1. ZnAl2S4 (space group I-4): r2SCAN+rVV10 magnetization M 0.00 μB/atom
2. ScTi (space group P-6m2): a learned potential, on slabs that it relaxed and DFT didn't area-weighted surface energy of the Wulff shape (MLIP-relaxed slabs, no DFT relaxation) 1.754 J m⁻², relative area of the predominant {hkl} family on the equilibrium crystal shape (ECS), from MLIP-optimized slabs without DFT reoptimization 26 %, equilibrium morphology flatness from MLFF-optimised slabs without DFT re-optimisation 1, Wulff shape elongation (MLIP-relaxed slabs, no DFT relaxation) 1.04, sphericity Ψ of the Wulff construction from slabs optimized with a machine-learned interatomic potential and not with DFT 0.98
3. Nb5W2 (space group I4/mmm): r²SCAN theoretical density 11.42 g cm⁻³, energy above the lowest-energy combination of other phases 19 meV per atom, cohesive energy 6.89 eV/atom, N(EF) 0.97 per eV per atom
4. SrCd4Ge2(041) surface (space group Cmmm): r²SCAN (remark: on (041), next to Ge and Sr) activation barrier Ea for H2(ads) dissociation calculated with the r2SCAN functional 0.95 eV, H2 dissociation barrier starting from the gas-phase molecule at the r2SCAN level 0.857 eV, transition-state energy ETS for dissociative adsorption of H2 (r²SCAN) 0.86 eV
5. PbFCl-type BaBrF: HSE06 calculated energy gap 6.09 eV [experiment: band gap 8.3 eV (excitation spectrum threshold)]
6. MgSc2Si2O8 (space group P2_1/c): r²SCAN volume 11.7 Å³/atom
7. Y3GeN2 (space group P6_3/mmc): r2SCAN+rVV10 incompressibility 128 GPa
8. Na2InBi2 (space group C2/m): r2SCAN+rVV10 E_form -0.32 eV/atom
9. ordered SrSe0.5S0.5 (space group R-3m): G0W0 from r2SCAN calculated difference between the direct and fundamental G0W0 band gaps without excitonic effects 0.55 eV
10. alumotantite (AlTaO4): HSE06 calculated energy gap 4.99 eV
11. InSi3Bi (space group P2_1/m): r2SCAN+rVV10 E_form 0.40 eV/atom
12. RuAuSb6(001) surface (space group C2/m): r2SCAN+rVV10 vacuum work function 4.77 eV
13. CoNi7Si8 (space group P-1), dilute Ga solute: r²SCAN dilute heat of solution of Ga -0.08 eV, enthalpy of dissolution per Ga atom at saturation 0.21 eV, lattice volume change per dissolved gallium atom 2.1 Å^3, enthalpy of solution at saturation relative to that from the pure element 0.29 eV
14. Zr2Ti2C3(001) surface (space group C2/m): r²SCAN (remark: on (001), O next to Ti and Zr, H to C) EFS(H2O dissociation, adjacent fragments, r²SCAN) -3.33 eV
15. MgNb15N20 (space group Cm), nonmagnetic calculation: r²SCAN volume 11.2 Å³/atom
16. Ba24CuSn7O40(001) surface (space group I-4): r²SCAN surface energy 0.68 J m⁻²